Simulation summary

PBEsol gives the point defect Pb$_{\mathrm{Al}}$ in manganese aluminium boride MAB phase (10% Pb-doped) a length of lattice vector a of 2.860 angstrom, a b-axis length of 11.30 angstrom, a unit cell dimension c of 2.808 angstrom, a ⟨d$_{NN}$⟩ (dopant site, 2-fold coordination) of 2.512 angstrom and a change in cell volume per atom of 2.761 %. PBE predicts that CsCl-type NiGa has a length of lattice vector a of 2.919 angstrom. Experimentally, it has a = 2.89 Å (CsCl type). PBE gives Sc$_{2}$Nb$_{2}$BC (Cm) a length of lattice vector a of 11.21 angstrom, a b-axis length of 6.508 angstrom and a unit cell dimension c of 6.488 angstrom. PBE gives GdYSb2 (R-3m) a length of lattice vector a of 4.411 angstrom and a unit cell dimension c of 21.61 angstrom. PBE gives the point defect Ga$_{\mathrm{Si}}$ in Ge$_{6}$Si (C2/m) (25% Ga-doped) a length of lattice vector a of 17.67 angstrom, a b-axis length of 4.053 angstrom, a unit cell dimension c of 9.882 angstrom, a ⟨d$_{NN}$⟩ (dopant site, 4-fold coordination) of 2.465 angstrom and a change in cell volume per atom of 0.572 %. PBE gives GeSb$_{4}$Te$_{4}$ (P$\bar{3}$m1) a length of lattice vector a of 4.332 angstrom and a unit cell dimension c of 17.64 angstrom. PBEsol predicts that wurtzite HgS (P63mc) has a length of lattice vector a of 4.155 angstrom and a unit cell dimension c of 6.775 angstrom. r2SCAN gives Sr$_{3}$Sn$_{2}$O$_{7}$ (strontium tin oxide) (Cmcm) a length of lattice vector a of 20.59 angstrom, a b-axis length of 5.808 angstrom and a unit cell dimension c of 5.731 angstrom. Experiment gives Sr3Sn2O7 (Cmcm) a = 20.688, b = 5.736, c = 5.71 Å (diffraction, on the paper's own axes).